According to BLYP+D3, Cd2Hg4SeS5 (P1, no. 1) (remark: doubtful: it includes the strain energy of another functional's geometry) has an E_f of -0.63 eV/atom. At the r2SCAN+SOC level, CaYAgS3 (P21/m, no. 11) (remark: doubtful: it includes the strain energy of another functional's geometry) shows an E_f of -1.82 eV/atom. At the rVV10 level, a freestanding sheet of ZrSn2PtSe8 (C2, no. 5) (1 layer) shows an E_f of -0.42 eV/atom. According to r2SCAN, trihafnium tetranitride (Hf3N4) (C2/m, no. 12) has an E_f of -1.87 eV/atom. At the SG4 level, Rb2K2CdP2 (R-3m) (remark: doubtful: it includes the strain energy of another functional's geometry) shows an E_f of -0.24 eV/atom. According to HSE06+D3(BJ), a freestanding sheet of TaMoSe3Te (Cm, no. 8) (1 layer) (remark: doubtful: it includes the strain energy of another functional's geometry) has an E_f of -0.56 eV/atom. At the HSE06 level, CsTaAs2O8 (C2/m, no. 12) shows an E_f of -1.94 eV/atom. According to MACE-MPA-0 (machine-learned potential), Ti6Ag3Au5 (Amm2) has an E_f of -0.26 eV/atom. At the HSE06 level, LaScPt2Zn (I-4m2, no. 119) (remark: doubtful: it includes the strain energy of another functional's geometry) shows an E_f of -1.11 eV/atom. According to PET-OMat-S (machine-learned potential), La4YCu5 (P4/mmm) has an E_f of -0.15 eV/atom. According to PET-OMAD-S (machine-learned potential), GaB4P4Sb (I-4) has an E_f of -0.20 eV/atom. At the r2SCAN+rVV10 level, Ge4Bi3SbS4Te6 (Cm) (remark: doubtful: it includes the strain energy of another functional's geometry) shows an E_f of -0.15 eV/atom. At the HSE06 level, Ba2GeO2S2 (P21/m, no. 11) shows an E_f of -2.09 eV/atom. According to PBEsol, Y3Sc2AlIn2N8 (P2/m, no. 10) has an E_f of -1.25 eV/atom. According to PBEsol+D3(BJ), InAlTe3 (Cmc21, no. 36) has an E_f of -0.26 eV/atom. According to r2SCAN, CdZnSnPbAs4 (I-4, no. 82) has an E_f of -0.16 eV/atom. At the SevenNet-0+D3(BJ) (machine-learned potential) level, a freestanding sheet of Sc2O2ClBr (Pmm2, no. 25) (1 layer) shows an E_f of -3.01 eV/atom. At the TM level, RuRh2Pt (I-4m2, no. 119) (remark: doubtful: it includes the strain energy of another functional's geometry) shows an E_f of 0.01 eV/atom. According to HSE06, Pb4Cd2Te3Se3 (C2, no. 5) has an E_f of -0.50 eV/atom. At the r2SCAN+rVV10 level, Pb2TeS (Pmmm, no. 47) shows an E_f of -0.57 eV/atom. At the HSE06 level, Mg3Lu2ScN3O3 (C2/m) shows an E_f of -2.26 eV/atom. According to GAM, Zr2Ga (P63/mmc, no. 194) (remark: doubtful: it includes the strain energy of another functional's geometry) has an E_f of -0.50 eV/atom. As measured, Zr2Ga (I4/mcm) has a formation enthalpy of -160.2 kJ/mol (powder, high-temperature direct synthesis calorimetry). At the r2SCAN+D3(BJ)-ATM level, RaBe2P2 (I4/mmm, no. 139) shows an E_f of -0.80 eV/atom. At the rVV10 level, Si2S3Se (Cm, no. 8) shows an E_f of -0.64 eV/atom.